Within revPBE, TiC (Fm-3m, cubic) (with the lattice vectors of VC) is found to have a mean density of states in a window of roughly ±0.2 eV centred on EF of 0.139 states/eV per atom, a Voigt–Reuss–Hill shear modulus of 230.0 GPa, an isotropic Young's modulus in the Voigt–Reuss–Hill (VRH) scheme of 576.8 GPa, an elastic modulus C11 of 813.7 GPa, an elastic modulus C12 of 179.1 GPa and an elastic modulus C44 of 185.0 GPa. In experiments on unstrained TiC (Fm-3m), the Young's modulus is 473 GPa (nanoindentation). In experiments on unstrained TiC (NaCl structure, Fm-3m), the C12 is 113 GPa. In experiments on unstrained TiC (cubic, Fm-3m), the shear modulus is 182 GPa (polycrystal, 293 K, isotropic average from single-crystal data) and the C11 is 500 GPa (single crystal, 298 K). In experiments on unstrained TiC (halite, Fm-3m), the C44 is 178 GPa (single crystal).
ordered Hf0.4Zr0.6C (R-3m, rhombohedral) (with the lattice vectors of Hf2Ta3C5) was studied in r2SCAN+rVV10, where its mean density of states in a window of roughly ±0.2 eV centred on EF equals 0.125 states/eV per atom.
K2CoTiO4 (Pmm2, orthorhombic) was studied in vdW-DF-C09 (remark: doubtful), where its mean density of states in a window of roughly ±0.2 eV centred on EF equals 0.187 states/eV per atom and its maximum site-projected spin moment equals 0.084 μB.
Si2CGe (R3m) (+0.5% biaxial strain in the (0001) plane) was studied in DFT-PBE, where its mean density of states in a window of roughly ±0.2 eV centred on EF equals 0.200 states/eV per atom and its mean biaxial stress (tension positive) equals 0.742 GPa.
MgLuIn3Ga3 (P-4m2) was studied in DFT-PBE, where its mean density of states in a window of roughly ±0.2 eV centred on EF equals 0.435 states/eV per atom.
Ta2PdS6 (C2/m) (+3% uniaxial strain along [010]) was studied in DFT (LDA), where its mean density of states in a window of roughly ±0.2 eV centred on EF equals 0.117 states/eV per atom.
Within DFT-PBEsol, RuAl (Pm-3m, cubic) (with the lattice vectors of NiAl) is found to have a mean density of states in a window of roughly ±0.2 eV centred on EF of 0.654 states/eV per atom, a Voigt–Reuss–Hill shear modulus of 166.2 GPa, an isotropic Young's modulus in the Voigt–Reuss–Hill (VRH) scheme of 431.9 GPa, an elastic modulus C11 of 530.6 GPa, an elastic modulus C12 of 272.6 GPa and an elastic modulus C44 of 196.9 GPa. Experiment gives unstrained RuAl (Pm-3m) a shear modulus of 106 GPa (polycrystal, experimental column of Table 8) and a Young's modulus of 271 GPa (polycrystal, experimental column of Table 8).
Li2Sr (Fd-3m) was studied in DFT (LDA), where its mean density of states in a window of roughly ±0.2 eV centred on EF equals 1.019 states/eV per atom.